Within GGA-PBEsol, Mo substituting for Nb in TiNbC2 (R-3m) (1 in 7) is found to have a lattice constant a of 3.086 Å, a lattice constant c of 15.12 Å, a mean distance from the doped site to its 6 nearest neighbours of 2.187 Å and a change in volume per atom of -0.690 %.
Within GGA-PBE, a neutral P interstitial in Al₃PAs₂ (Cm) (36 atoms per supercell, pure elements as reference) is found to have a formation energy of 2.99 eV.
B19 MoPt was studied in GGA-PBEsol (remark: doubtful: the average over energy may be far from the value at the Fermi level itself, and can even change the other way), where its density of states within about 0.4 eV of the Fermi level equals 0.675 states/eV per atom.
Within PET-OMAD-S (machine-learned potential), PtAgCu2 (Pmm2) is found to have a formation energy of 0.00 eV per atom.
Within GGA-PBE, a Sb-for-Sn substitution (6-fold site) in Hf₃Sn₃N₈ (R-3m) (1-in-6 replacement) (remark: doubtful: it includes the strain energy of another functional's geometry) is found to have a substitution energy of 0.99 eV.
Within PBEsol+D3, a (11-20)-oriented surface of InGaAsSb (R3m) (film 8.8 angstroms in thickness) (remark: doubtful: it includes the strain energy of another functional's geometry) is found to have a surface energy of 0.56 J/m².
cadmium hafnate (CdHfO₃) (R3c) was studied in GGA-PBE (remark: doubtful: it includes the strain energy of another functional's geometry), where its formation energy equals -2.56 eV per atom.
The neutral W vacancy (site 3 of 3) in W₃MoSSe₇ (P3m1) (36 atoms per supercell, pure elements as reference) was studied in r2SCAN+rVV10 (remark: doubtful: it includes the strain energy of another functional's geometry), where its formation energy equals 5.33 eV.
Within SevenNet-0 (machine-learned potential), Hf₂TiC₃ (Immm) is found to have a bulk modulus of 254 GPa.
Within SevenNet-0 (machine-learned potential), Li₂TaNbO₆ (R-3) is found to have a bulk modulus of 126 GPa.
Within GGA-PBEsol, Hf₂Ti₃CN₄ (R3m) is found to have a density of states within about 0.4 eV of the Fermi level of 0.337 states/eV per atom.
Within LDA, Ge₃Hf₃N₈ (C2) is found to have a density of 8.504 g/cm³, a mean distance to the nearest neighbour of 1.877 Å, a lattice constant a of 9.417 Å, a lattice constant b of 7.496 Å, a lattice constant c of 6.615 Å and a β of the conventional cell of 133.6 °.
2H-tungsten ditelluride was studied in rVV10, where its lattice constant a equals 3.597 Å, its lattice constant c equals 14.26 Å, its density equals 9.126 g/cm³, its mean distance to the nearest neighbour equals 2.768 Å and its mean spacing of the layers equals 7.130 Å. In the lab, WTe2 (orthorhombic, Pmn21) shows a density of 9.49 g/cm³.
FePb₂TaO₆ (Fm-3m) was studied in GGA-PBEsol, where its net magnetic moment equals 0.50 μB per atom.
lanthanum gallate (LaGaO₃) (I4/mcm) was studied in MACE-MPA-0 (machine-learned potential), where its volume equals 12.1 Å³ per atom. In experiments on LaGaO3 (Pnma), the volume is 11.74 Å³/atom (diffraction).
Within PBE+D3, a (001)-oriented surface of rocksalt barium selenide (Fm-3m) (film 6.7 angstroms in thickness) (remark: doubtful: it includes the strain energy of another functional's geometry) is found to have a surface energy of 0.39 J/m².
Within GGA-PBEsol, InAl₂P₂As (Imm2) is found to have a volume of 22.7 Å³ per atom.
I substituting for Te in rock-salt LaTe (Fm-3m) (1 in 16) was studied in r²SCAN, where its substitution energy equals 1.20 eV.
Within HSE03, an isolated sheet of SnGeS₂Se₂ (P2/m) (2 monolayers) is found to have an electron affinity of 5.42 eV.
An isolated sheet of Hf₂ZrS₆ (C2/m) (2 monolayers) was studied in PBE+D3(BJ), where its electron affinity equals 5.28 eV.
The neutral Pt vacancy in YPtGa₃ (I-4m2) (supercell of 25 atoms) was studied in r²SCAN, where its mean outward shift of the defect site's first shell of neighbours equals -0.137 Å and its largest shift of a host atom equals 0.146 Å.
An isolated sheet of WMoS₃Se (Pm) (2 monolayers) was studied in HSEsol (remark: doubtful), where its ionization potential equals 6.08 eV.
Zr₂TaC₃ (I4/mmm) was studied in GGA-PBEsol, where its density of states within about 0.2 eV of the Fermi level equals 0.241 states/eV per atom.
Within r²SCAN, α-Sr₂VO₄ is found to have a lattice constant a of 3.793 Å, a lattice constant c of 12.71 Å, a density of 5.271 g/cm³, a mean distance to the nearest neighbour of 2.096 Å and a shortest distance between two atoms of 1.897 Å. When it is measured, a = 3.839, c = 12.548 Å (powder, 305 K, synchrotron XRD).
Within GGA-PBEsol, ScCu2AlO4 (C2/m) is found to have a lowest optical phonon at the zone centre (negative if imaginary) of 90.84 cm⁻¹, a mean electronic relative permittivity of 5.972 and a long-wavelength refractive index (mean over directions) of 2.444.
Within rev-vdW-DF2, an isolated sheet of 2H-molybdenum ditelluride (P6₃/mmc) (3 monolayers) is found to have an ionization potential of 4.95 eV. In the lab, MoTe2 (P63/mmc) shows an ionisation energy of 4.9 eV ((0001) face, photoemission).
Within r²SCAN, a (11-20)-oriented surface of Ti₂VCN₂ (P3m1) (film 5.9 angstroms in thickness) is found to have a work function of 3.63 eV.
CuPt-type Ga₂AsSb was studied in PET-OMAD-S (machine-learned potential), where its volume equals 25.6 Å³ per atom.
A neutral N interstitial in Mo (Im-3m) (32-atom cell) was studied in r²SCAN, where its density of states within about 0.4 eV of the Fermi level equals 0.650 states/eV per atom.
Within r2SCAN+D3(BJ), TiSnSSe₃ (Pm) is found to have a density of states within about 0.4 eV of the Fermi level of 0.208 states/eV per atom.
A (11-20)-oriented surface of In₃AsSb₂ (P3m1) (film 6.8 angstroms in thickness) was studied in PET-MAD-S 1.6 (machine-learned potential), where its surface energy equals 0.51 J/m².
Within PET-OMat-S (machine-learned potential), a N-for-C substitution in B1 silicon carbide (1-in-27 replacement) is found to have a substitution energy of -1.99 eV.